Calculations on a sheet of MoSSe with WC yield a mean in-plane Young's modulus of the sheet of 119.2 N/m.
Calculations on InAlN2 [P-6m2] with GW (G₀W₀@PBE) yield a calculated band gap of 1.45 eV. Measurements on Al0.5In0.5N (alloy, wurtzite, P63mc) find an optical gap of 2.56 eV (film, sputtered on sapphire, degenerate n-type 10^20-10^21 cm-3, Burstein-Moss shifted).
Calculations on WSTe [R3m] with PBE+D3(BJ) yield a lattice constant a of 3.320 Å, a lattice constant c of 19.10 Å, a density of 9.389 g/cm³ and a mean distance to the nearest neighbour of 2.520 Å.
Calculations on wurtzite aluminum antimonide with LDA yield an electron effective mass of 0.15 electron masses. In the lab, AlSb (F-43m) shows an electron mass of 0.39 m_e (300 K).
Calculations on hexagonal diamond Si [P63/mmc] (+1% biaxial strain in the (10-10) plane, other dimensions held) with GGA-PBEsol (remark: without LO-TO splitting) yield a highest zone-center phonon of 496 cm⁻¹. Measurements on unstrained Si (4-layer polytype, P63/mmc) find a highest zone-centre phonon of 516 cm⁻¹ (powder, Raman at room temperature).
With r²SCAN, we obtain for α2-Ti3Ga a volume of 16.2 Å³ per atom. In experiments on it, the volume is 16.54 Å³/atom (diffraction).
With GFN1-xTB (tight binding), we obtain for Al2Ga2P3As [Pm] (at 1 GPa) a volume of 21.7 Å³ per atom.
With MACE-MPA-0 (machine-learned potential), we obtain for AgCuTa2O6 [R32] a bulk modulus of 185 GPa.
With GGA-PBEsol, we obtain for Si7C [P-43m] a density of 2.519 g/cm³, a mean distance to the nearest neighbour of 2.122 Å, a lattice constant a of 5.161 Å and a mean distance from the Si site to its first shell of neighbours of 2.243 Å.
Calculations on ReSeTe [P-6m2] with rev-vdW-DF2 yield a density of states within about 0.2 eV of the Fermi level of 0.978 states/eV per atom.
With PET-OMAD-S (machine-learned potential), we obtain for AgCuAu2Sn2 [Immm] (-2% biaxial strain in the (010) plane) a volume of 18.4 Å³ per atom.
Calculations on Ta3Nb4Ru7 [P4mm] (+2.25% biaxial strain in the (001) plane, other dimensions held) with PET-OMat-S (machine-learned potential) yield an energy relative to the unstrained cell of 23.28 meV/atom and a mean in-plane stress, positive in tension of 9.853 GPa.
With r²SCAN, we obtain for LaYAl2O6 [Imm2] (remark: doubtful: it includes the strain energy of another functional's geometry) a formation energy of -3.66 eV per atom.
Calculations on simple cubic Ge [Pm-3m] with r²SCAN yield a volume of 19.1 Å³ per atom. Measurements on Ge (Fd-3m) find a volume of 22.64 Å³/atom (298 K, diffraction).
Calculations on HfGeTi2O8 [Pmm2] (-3% biaxial strain in the (001) plane) with rVV10 yield a calculated smallest direct gap of 2.540 eV.
Calculations on Cr3Ni3B2 [P21] with GGA-PBE yield a lattice constant a of 4.438 Å, a lattice constant b of 5.476 Å, a lattice constant c of 6.520 Å and a β of the conventional cell of 90.90 °.
With r²SCANh, we obtain for ZrHfO4 [P21] a calculated band gap of 5.12 eV.
With GW (G₀W₀@PBEsol), we obtain for boron nitride (BN) [P-6m2] a calculated band gap of 5.98 eV. Measurements on BN (P-6m2) find an optical gap of 6.04 eV (deep-UV cryogenic micro-photoluminescence of the exciton).
Calculations on Sr4ZrTi3O12 [Pmmm] (-0.5% biaxial strain in the (010) plane) with rigid-ion Morse (force field) yield an energy relative to the unstrained cell of 0.693 meV/atom and a mean in-plane stress, positive in tension of -1.769 GPa.
With bond-order (force field), we obtain for zinc telluride (ZnTe) [P6422] (remark: doubtful: it relaxed to a cell whose proportions differ from the given one's by over 8%) an energy relative to the zinc blende structure of 212.0 meV/atom.
Calculations on a sheet of BiSbSeTe2 (+1.5% biaxial strain in its plane) with GGA-PBE yield a hole mass (harmonic mean over directions) of 0.609 m_e, an energy relative to the unstrained cell of 3.248 meV/atom and a mean in-plane stress, positive in tension of 1.088 N/m.
With GGA-PBE, we obtain for In5Al3N8 [P3m1] (+0.8% biaxial strain in the (0001) plane) a strain normal to the (0001) plane of -0.482 %.
Calculations on Cd3Zn5S5Se3 [Cm] (+1.6% uniaxial strain along [010]) with Stillinger-Weber (force field) yield a volume of 22.9 Å³ per atom.
Calculations on chalcopyrite MgSiN2 [I-42d] (-1% uniaxial strain along [001]) with SCAN (remark: doubtful: the differences between the cells may be largely numerical noise or rounding) yield an electron effective mass of 0.42 electron masses.